Q: What does PBE+D3(BJ) give for PbSnSb2 (R3m) (at 2 GPa)?
A: The lattice constant a is 4.313 Å, the lattice constant c is 27.82 Å, the density is 6.329 g/cm³, the mean distance to the nearest neighbour is 2.830 Å, the shortest distance from Pb to its first shell of neighbours is 2.936 Å and the longest distance from Pb to its first shell of neighbours is 2.936 Å.

Task: estimate the PBE+D3(BJ) result for IIn₂P (P3m1, no. 156) (external pressure of 6 GPa).
Answer: lattice constant a 3.942 Å, lattice constant c 22.07 Å, density 6.503 g/cm³, mean distance to the nearest neighbour 2.797 Å, shortest distance from In to its first shell of neighbours 2.449 Å and longest distance from In to its first shell of neighbours 3.130 Å

Q: What does PBE give for CSi3 (R3m) (+2.4% biaxial strain in the (0001) plane)?
A: The lattice constant a is 3.487 Å, the lattice constant c is 17.55 Å, the density is 2.595 g/cm³, the mean distance to the nearest neighbour is 2.049 Å, the shortest distance from Si to its first shell of neighbours is 1.925 Å and the longest distance from Si to its first shell of neighbours is 2.353 Å.

Q: What does r2SCAN+D3(BJ) give for SSeSn (P3m1, no. 156)?
A: The lattice constant a is 3.743 Å, the lattice constant c is 30.41 Å, the density is 5.169 g/cm³, the mean distance to the nearest neighbour is 2.632 Å, the shortest distance from Sn to its first shell of neighbours is 2.593 Å and the longest distance from Sn to its first shell of neighbours is 2.689 Å.

Task: estimate the PBEsol result for C₂SiTi (P3m1, no. 156).
Answer: lattice constant a 3.178 Å, lattice constant c 10.57 Å, density 3.588 g/cm³, mean distance to the nearest neighbour 1.935 Å, shortest distance from C to its first shell of neighbours 1.890 Å and longest distance from C to its first shell of neighbours 2.073 Å

Task: estimate the rev-vdW-DF2 result for Br₂Ni (R3̄m, no. 166) (external pressure of 3 GPa).
Answer: lattice constant a 3.587 Å, lattice constant c 17.23 Å, density 5.671 g/cm³, mean distance to the nearest neighbour 2.503 Å and mean distance from the Br site to its 3 nearest neighbours 2.503 Å
In the lab, Br2Ni (CdCl2 type, R-3m) at ambient pressure shows a = 3.708 Å. In the lab, Br2Ni (trigonal, R-3m) at ambient pressure shows a density of 5.098 g/cm³.

Task: estimate the PBEsol result for HfRu2NiSi4 (Pm).
Answer: lattice constant a 5.972 Å, lattice constant b 3.038 Å, lattice constant c 6.229 Å, density 8.111 g/cm³, mean distance to the nearest neighbour 2.352 Å and β of the conventional cell 91.97 °

Q: What does r2SCAN give for Ge₃S₃Sb₂Te₃ (Cm, no. 8) (-0.75% isotropic strain within the (100) plane)?
A: The lattice constant a is 13.05 Å, the lattice constant b is 5.845 Å, the lattice constant c is 8.835 Å, the density is 5.044 g/cm³, the mean distance to the nearest neighbour is 2.561 Å and the shortest distance from Te to its first shell of neighbours is 2.727 Å.

Q: What does rev-vdW-DF2 give for AlCl₂CrO₂ (Pmm2, no. 25) (uniaxial strain ∥ [010]: +3%)?
A: The lattice constant a is 3.140 Å, the lattice constant b is 3.884 Å, the lattice constant c is 7.686 Å, the density is 3.222 g/cm³, the mean distance to the nearest neighbour is 2.083 Å and the shortest distance from Cl to its first shell of neighbours is 2.311 Å.

Q: What does r2SCAN give for TlSe (P63/mmc)?
A: The lattice constant a is 5.126 Å, the lattice constant c is 5.848 Å, the density is 7.072 g/cm³, the mean distance to the nearest neighbour is 2.924 Å, the shortest distance from Se to its first shell of neighbours is 2.924 Å and the longest distance from Se to its first shell of neighbours is 2.959 Å.
Measurements on TlSe (tetragonal, I4/mcm) find a density of 8.2 g/cm³.

Task: estimate the PBE+D3(BJ) result for Ga₂SeTe (P3̄m1, no. 164) (uniaxial strain ∥ [11̄00]: +1.5%).
Answer: lattice constant a 3.975 Å, lattice constant c 16.20 Å, density 5.231 g/cm³, mean distance to the nearest neighbour 2.519 Å, shortest distance from Se to its first shell of neighbours 2.529 Å and longest distance from Se to its first shell of neighbours 2.544 Å

Task: estimate the r2SCAN result for CsCl-type CsBr (Pm-3m) (at 4 GPa).
Answer: lattice constant a 4.091 Å, density 5.160 g/cm³, mean distance to the nearest neighbour 3.543 Å, shortest distance from Cs to its first shell of neighbours 3.543 Å, longest distance from Cs to its first shell of neighbours 3.543 Å and change in volume -15.38 %
In experiments on CsBr (CsCl type (B2), Pm-3m) at ambient pressure, a = 4.29 Å (298 K). In experiments on CsBr (cubic, Pm-3m) at ambient pressure, the density is 4400 kg/m³ (298 K).

Q: What does PBEsol give for MnP-type GeNi?
A: The lattice constant a is 5.324 Å, the lattice constant b is 3.433 Å, the lattice constant c is 5.740 Å, the density is 8.313 g/cm³ and the mean distance to the nearest neighbour is 2.324 Å.
When GeNi (Pnma) is measured, a = 5.381, b = 3.428, c = 5.811 Å (diffraction, on the paper's own axes).

Task: estimate the PBE result for GaN₂Y (P3m1, no. 156).
Answer: lattice constant a 3.561 Å, lattice constant c 5.516 Å, density 5.116 g/cm³ and mean distance to the nearest neighbour 2.044 Å

Q: What does PBE+U give for Eu2Pd2Al (Fdd2)?
A: The lattice constant a is 10.30 Å, the lattice constant b is 15.72 Å and the lattice constant c is 5.984 Å.

Q: What does PBE give for B2 NiAl (Pm-3m) (+0.75% biaxial strain in the (111) plane)?
A: The lattice constant a is 2.903 Å, the density is 5.816 g/cm³, the mean distance to the nearest neighbour is 2.496 Å, the shortest distance from Ni to its first shell of neighbours is 2.496 Å, the longest distance from Ni to its first shell of neighbours is 2.520 Å and the strain normal to the (111) plane is -0.355 %.
In the lab, unstrained NiAl (B2, Pm-3m) shows a = 2.887 Å. In the lab, unstrained NiAl (Pm-3m) shows a density of 5.86 g/cm³.